Calculated properties

| formula | space group | system | experiment | theory | remark | valence band maximum below the vacuum level [eV] |
|---|---|---|---|---|---|---|
| tungsten selenide (WSe2) | - | atomically thin sheet | - | r²SCAN | - | 5.3 |
| CsKF2 | P4/mmm | (110) surface, 5.7 Å film | - | GGA-PBEsol | - | 5.2 |
| rocksalt PbSe (001) surface | - | d_slab = 12.4 Å | - | GGA-PBE | - | 4.5 |
| SrSiN2 (010) surface | P21/c, #14 | d_slab = 3.6 Å | - | GGA-PBE | - | 3.2 |
| HfTiGe2Te8 | Cm | sheet, 2 layers | - | rVV10 | - | 4.8 |
| ZnSiN2 | P3m1 | (11-20) surface, 7.7 Å film | - | GGA-PBE | - | 5.2 |
| ordered Hf0.5Ti0.5O2 (110) surface | I41md, #109 | d_slab = 7.1 Å | - | HSEsol | - | 8.8 |
| 2H-SiC | P63mc | (10-10) surface, 5.4 Å film, hydrogen-capped | - | GGA-PBE | - | 5.1 |
| gallium aluminum antimonide (GaAl2Sb3) | P3m1, #156 | (11-20) surface plane, d_slab = 10.9 Å | - | GGA-PBE | - | 4.7 |
| B4N3P | R-3m | sheet, 5 layers | - | HSE06@PBE | doubtful | 6.5 |
| indium sulfide (InS) | P63/mmc, #194 | atomically thin sheet, thickness of 4 layers | - | HSE06@PBE | - | 6.4 |
| ordered Sc0.5In0.5N (11-20) surface | P3m1, #156 | d_slab = 7.1 Å | - | GGA-PBE | - | 4.6 |
| Cs2TiBrICl4 (100) surface | I4mm, #107 | d_slab = 14.8 Å | - | B3LYP | - | 6.9 |
| zincblende InSb (110) surface | - | d_slab = 9.4 Å | ionisation energy 4.77 eV (single crystal, (110) face, photoelectric threshold) | HSE | - | 5.0 |
| 3R-MoS2 | R3m, #160 | atomically thin sheet, thickness of 2 layers | MoS2 (2H monolayer, P63/mmc): ionisation energy 6.02 eV (monolayer, UPS) | PBE+D3(BJ) | doubtful | 5.3 |
| LiNbO3-type LiTaO3 (11-20) surface | - | d_slab = 5.1 Å | - | HSE06@PBE | - | 7.5 |